Calculated properties

[HSEsol] monoclinic BiTh3Se4I (Pm): average volume per atom = 27 Å3/atom
[r2SCANh] CaPbO3 (Pnma): average volume per atom = 14 Å3/atom
[r2SCAN+rVV10] InCrBr3 (P21/c): average volume per atom = 28 Å3/atom
[r2SCAN+rVV10] monoclinic Eu2IBrF2 (P21/m): average volume per atom = 23 Å3/atom
[r2SCAN] CsCl-type YRh: average volume per atom = 20 Å3/atom; vs lab value: volume 19.77 Å³/atom (diffraction)
[HSE06] trigonal KBe2Br2F3 (P321): average volume per atom = 23 Å3/atom
[r2SCAN] hexagonal EuBe3O4 (P-62c): average volume per atom = 10 Å3/atom
[r2SCAN+rVV10] monoclinic KB5O7(OH)2·H2O (P21/c): average volume per atom = 10 Å3/atom; vs lab value: volume 10.09 Å³/atom (293 K, diffraction)
[r2SCAN+rVV10] orthorhombic BaAg2GeSe4 (I222): average volume per atom = 26 Å3/atom; vs lab value: volume 26.44 Å³/atom (diffraction)
[r2SCAN] Au3In (P63/mmc): average volume per atom = 18 Å3/atom; vs lab value: Au3In (Pmmn): volume 17.98 Å³/atom (diffraction)
[r2SCAN] tetragonal Rb4OBr2 (I4/mmm): average volume per atom = 37 Å3/atom; vs lab value: volume 36.52 Å³/atom (diffraction)
[PBE] rhombohedral Sr2Pd9Al8 (R-3m): average volume per atom = 17 Å3/atom
[r2SCAN+rVV10] orthorhombic Li5BO4 (Cmcm): average volume per atom = 8 Å3/atom
[r2SCAN] tetragonal ZnMnF4 (I41md): average volume per atom = 12 Å3/atom
[PBE] delafossite LaCuO2: average volume per atom = 18 Å3/atom; vs lab value: volume 18.10 Å³/atom (diffraction)
[r2SCAN] monoclinic CuReO4 (C2): average volume per atom = 24 Å3/atom
[r2SCAN+rVV10] orthorhombic Sr(OH)2·H2O (Pmc21): average volume per atom = 9 Å3/atom
[PBEsol] TcNi6Ga (P4/mmm): average volume per atom = 11 Å3/atom
[r2SCAN+rVV10] rhombohedral Ca2C6S (R-3m): average volume per atom = 13 Å3/atom
[r2SCAN] Ti2WN3 (P-62m): average volume per atom = 10 Å3/atom
[r2SCAN] rhombohedral Pb2MgTeO6 (R3): average volume per atom = 13 Å3/atom; vs lab value: Pb2MgTeO6 (Fm-3m): volume 12.72 Å³/atom (diffraction)
[r2SCAN+U] orthorhombic Cs3FeWO5 (Cmc21): average volume per atom = 26 Å3/atom
[r2SCAN+rVV10] orthorhombic RbCuF4 (Cmcm): average volume per atom = 14 Å3/atom
[PBE] monoclinic NaMn3O6 (C2/m): average volume per atom = 12 Å3/atom